{"formula": "BN", "sg": "F-43m", "observed": "volume = 5.91 Å³/atom (diffraction)", "xc": "DFT-PBEsol", "volume [Å^3/atom]": 6}
{"formula": "B2 cobalt aluminide", "xc": "DFT-PBEsol", "volume [Å^3/atom]": 11}
{"formula": "β-H₂CdO₂", "case": "(0001) biaxial strain, ε = +2%", "observed": "unstrained H2CdO2 (Cm): volume = 9.85 Å³/atom (diffraction)", "xc": "PBE+D3(BJ)", "volume [Å^3/atom]": 10}
{"formula": "fluorite-type NbH2", "sg": "Fm-3m", "observed": "volume = 7.92 Å³/atom (diffraction)", "xc": "DFT-r2SCAN", "volume [Å^3/atom]": 8}
{"formula": "monoclinic AlBN₂", "sg": "#8", "xc": "PET-OMAD-S (machine-learned potential)", "volume [Å^3/atom]": 8}
{"formula": "L21 GaNi₂Ta", "observed": "volume = 13.05 Å³/atom (diffraction)", "xc": "DFT-PBEsol", "volume [Å^3/atom]": 13}
{"formula": "tetragonal AlIn₂Sb₃", "sg": "#119", "xc": "rSCAN", "volume [Å^3/atom]": 33}
{"formula": "tetragonal Mo₂Ti", "sg": "#139", "xc": "DFT-PBEsol", "volume [Å^3/atom]": 15}